Task: estimate the r2SCAN result for SmMn6Sn6 (P6/mmm) (remark: 4f levels left out).
Answer: calculated energy gap 0.00 eV

Task: estimate the HSE06 result for Sr3Sb2Te2S4 (R-3m).
Answer: calculated energy gap 1.39 eV

Task: estimate the HSE06 result for SrLuCuS3 (Cmcm).
Answer: calculated energy gap 2.26 eV

Task: estimate the GW (G0W0 from r2SCAN) result for delta-GaSe (P63mc) (start: r²SCAN).
Answer: calculated energy gap 2.21 eV
In the lab, GaSe (P63mc) shows a band gap of 3.0 eV (film, 2 layers, 77 K, scanning tunnelling spectroscopy).

Task: estimate the HSE06 result for ordered Tl2Te0.5Se2.5 (P-1).
Answer: calculated energy gap 1.00 eV

Q: What does r2SCAN give for HfNbSn (I4/mmm)?
A: The calculated energy gap is 0.00 eV.

Q: What does DD-r2SCANH with spin-orbit coupling give for Rb16Li7CuAl8H48 (C2/m)?
A: The calculated energy gap is 4.23 eV.

Task: estimate the DD-r2SCANH with spin-orbit coupling result for ordered Mg0.75Zn0.25Te (Pmm2).
Answer: calculated energy gap 3.25 eV

Task: estimate the HSE06 result for Ca17MgGa18Se18S27 (P3m1).
Answer: calculated energy gap 1.91 eV

Task: estimate the HSE06 result for GeClF3 (Cmc2_1).
Answer: calculated energy gap 6.34 eV

Q: What does HSE06 give for AgMg2InS4 (Pmn2_1)?
A: The calculated energy gap is 2.90 eV.

Q: What does HSE06+D3 give for Bi2Se3 (R-3m)?
A: The calculated energy gap is 0.58 eV.
In the lab, it shows a band gap of 0.22 eV (rhombohedral tetradymite, 10 K, luminescence).

Q: What does HSE06 give for CdAlSbS (Pca2_1)?
A: The calculated energy gap is 1.86 eV.

Q: What does r2SCANh give for Mg7GaV8O16 (P-1)?
A: The calculated energy gap is 0.84 eV.

Q: What does r2SCANh give for Hf8Sn7O32N (Fmmm)?
A: The calculated energy gap is 0.42 eV.

Q: What does an optimally tuned hybrid with spin-orbit coupling give for AgMgCl3 (R-3)?
A: The calculated energy gap is 6.32 eV.

Task: estimate the r2SCAN result for Mg4AuHg3 (P4/mmm).
Answer: calculated energy gap 0.00 eV

Task: estimate the HSE06 result for silver tungsten oxide (P-1).
Answer: calculated energy gap 2.99 eV
As measured, Ag2WO4 (β) has an optical gap of 2.93 eV (powder, UV-vis diffuse reflectance).

Q: What does B3LYP give for Cu2Al2Se3S (C2)?
A: The calculated energy gap is 2.64 eV.

Task: estimate the HSE06 result for potassium tetraperoxoniobate(V) (I-42m).
Answer: calculated energy gap 4.63 eV

Task: estimate the HSE06 result for Rb3MnBr5 (I4/mcm).
Answer: calculated energy gap 4.84 eV

Q: What does r2SCAN give for NaNpO4 (Cmmm)?
A: The calculated energy gap is 1.28 eV.

Task: estimate the HSE06 result for Cs4Ga2Se5 (P-1).
Answer: calculated energy gap 3.25 eV

Q: What does r2SCAN give for MgTi3N4 (Cmmm)?
A: The calculated energy gap is 0.00 eV.

Q: What does HSE06 give for CsCuSe4 (P2_12_12_1)?
A: The calculated energy gap is 1.90 eV.

Q: What does HSE06 give for sodalite-type Ca4Al6O12S (I-43m)?
A: The calculated energy gap is 4.95 eV.

Q: What does an optimally tuned hybrid with spin-orbit coupling give for LiNbO3-type zinc tin trioxide?
A: The calculated energy gap is 3.80 eV.
In the lab, it shows a band gap of 3.4 eV.

Task: estimate the HSE06 result for CaZnSeS (P3m1).
Answer: calculated energy gap 2.60 eV

Task: estimate the HSE06 result for As2Te (P-3m1).
Answer: calculated energy gap 0.00 eV

Task: estimate the HSE06 result for In4As3N (P-43m).
Answer: calculated energy gap 0.00 eV

Q: What does r2SCAN+rVV10 give for Ge3SbTe6 (P2_1/m)?
A: The calculated energy gap is 0.00 eV.

Q: What does HSE06+D3 give for calcium hexafluoroarsenate (P-4m2)?
A: The calculated energy gap is 8.21 eV.